Computed values

Crystal	Space group	System	measured	Theory	Remark	Result
Li4MgBi3	#139	-	-	DFT (PBE)	-	calculated band gap 0.00 eV
ordered Hf0.5Ti0.5Si0.5Ge0.5	#6	-	-	DFT (PBEsol)	-	lattice constant a 5.170 Å; lattice constant b 3.677 Å; lattice constant c 7.273 Å; density 8.391 g/cm³; mean distance to the nearest neighbour 2.545 Å; β of the conventional cell 110.6 °
Si2COS	#9	-	-	DFT (PBE)	doubtful	mean electron effective mass 0.62 electron masses
WMoS2Se2	Cm	sheet, 2 layers	-	PBE0@PBE	doubtful	electron affinity 3.45 eV
HfTiO4	I-4m2	(100) surface, 7.8 Å film	-	LDA+U	doubtful: it includes the strain energy of another functional's geometry	surface energy 1.12 J/m²
Sb2S3	R-3m	sheet, 1 layer	bulk Sb2S3 (Pnma): smallest direct gap = 1.72 eV (single crystal, optical absorption)	hybrid DFT (HSE06)	-	calculated smallest direct gap 1.384 eV
Ni2SbPS6	#157	copper replacing nickel (CuNi), 16.7% Cu	-	rev-vdW-DF2	doubtful: the moment doesn't fit the electron count, so bands are partly filled on this k-mesh	net spin moment of the cell 2.851 μB; largest spin moment on one atom 0.472 μB
SrCaPbTiO6	#82	-	-	DFT (PBEsol)	-	volume 12.8 Å³ per atom
hcp Zn	-	(10-10) surface, 13.8 Å film	-	DFT (PBE)	-	density of states within about 0.4 eV of the Fermi level 0.267 states/eV per atom
ordered Hf0.5Ti0.5N	#123	(110) surface, 6.5 Å film	-	DFT (r2SCAN)	-	work function 2.21 eV
ScAlO3	#161	magnesium replacing aluminum (MgAl), 1 in 8	-	PET-OMat-S (machine-learned potential)	-	substitution energy 2.26 eV
Si2N2O	#36	-	a = 8.891, b = 5.478, c = 4.83 Å (diffraction, on the paper's own axes), density = 2.8 g/cm³ (theoretical (fully dense) density)	DFT (PBEsol)	-	lattice constant a 8.931 Å; lattice constant b 5.521 Å; lattice constant c 4.868 Å; density 2.773 g/cm³; mean distance to the nearest neighbour 1.671 Å; shortest distance between two atoms 1.633 Å
Ti3IrSi4	#6	germanium replacing silicon (GeSi) (site 1 of 4), 1 in 16	-	DFT (r2SCAN)	doubtful: it includes the strain energy of another functional's geometry	substitution energy 0.47 eV
Nb2O5	#59	(010) surface, 6.4 Å film	-	DFT (PBE)	doubtful: it includes the strain energy of another functional's geometry	surface energy 0.52 J/m²
Ta5Sb2As2	#12	-	-	DFT-LDA	-	density of states within about 0.4 eV of the Fermi level 0.373 states/eV per atom
MnBi2Te4	R-3m	Cu substituting for Mn, 1 in 4	-	PBE+D3(BJ)	doubtful	substitution energy 0.67 eV
PtAs2	-	(001) slab, about 11 Å thick, with Bi for the outermost As	-	DFT (PBEsol)	-	density of states within about 0.2 eV of the Fermi level 0.485 states/eV per atom
L12 PtAu3	-	zinc replacing platinum (ZnPt), 1 in 8	-	DFT (PBEsol)	-	lattice constant a 4.034 Å; mean distance from the doped site to its 12 nearest neighbours 2.836 Å; change in volume per atom -0.164 %
AlCdZr2Ni4In2	Amm2	-	-	MACE-MPA-0 (machine-learned potential)	-	shear modulus (Hill average) 34.84 GPa; Young's modulus (Hill average) 94.11 GPa; highest zone-centre vibration of the computed cell 216.7 cm⁻¹
YAlGe	#63	(010) surface, 5.2 Å film	-	DFT (PBE)	doubtful: it includes the strain energy of another functional's geometry	surface energy 1.19 J/m²
LiAuI4	#14	2D slab, 2 layers	-	PBE+D3(BJ)	-	ionization potential 5.98 eV
TaSiAs	#129	(100) surface, 10.4 Å film	-	DFT (r2SCAN)	-	calculated band gap 0.00 eV
ordered HgS0.5Se0.5	#31	-	-	DFT (PBEsol)	-	formation energy -0.18 eV per atom
ordered SnS0.5Se1.5	#156	antimony replacing tin (SbSn) (next to 6 Se), 1 in 8	-	PBE+D2	doubtful: it includes the strain energy of another functional's geometry	substitution energy 0.86 eV